DFT results

r2SCAN meta-GGA run on ReW3Zr2 (221) surface [P4332] finished: E_surf = 3.28 J/m²
r2SCAN+U+rVV10 run on AlAsCuO5 [P21/m] finished: average volume per atom = 12.2 Å3/atom [lab value: AlAsCuO5 (P21/c): volume 12.97 Å³/atom (diffraction)]
r2SCAN meta-GGA run on Al3CaN5Si [P21] finished: E_form = -1.49 eV per atom
r2SCAN meta-GGA run on NZnZr6 [P-1] finished: ρ = 6.59 g/cm3, decomposition energy (negative if stable) = 113 meV atom⁻¹, crystal binding energy relative to isolated atoms = 5.57 eV per atom, electronic density of states at the Fermi level N(EF) = 0.78 per eV per atom